According to r2SCAN+rVV10, TiCr₂CN₂ (#156) (remark: doubtful: the cells may be in different spin or electronic states, so their differences needn't come from the stated change) has a density of states within about 0.2 eV of the Fermi level of 0.405 states/eV per atom. According to MACE-MPA-0 (machine-learned potential), Rh4AgLi (Pmmm) has a volume of 14.4 Å³/atom. Measurements on unstrained LaRhAs (I41md) find a volume of 21.84 Å³/atom (diffraction). According to PET-OMat-S (machine-learned potential), LaRhAs (#109) ((001)-plane biaxial strain: -0.75%) has a volume of 22.2 Å³/atom. At the HSE level, GdSnN (#129) (pressure: 2 GPa) shows a lowest optical phonon at the zone centre (negative if imaginary) of 27.19 cm⁻¹.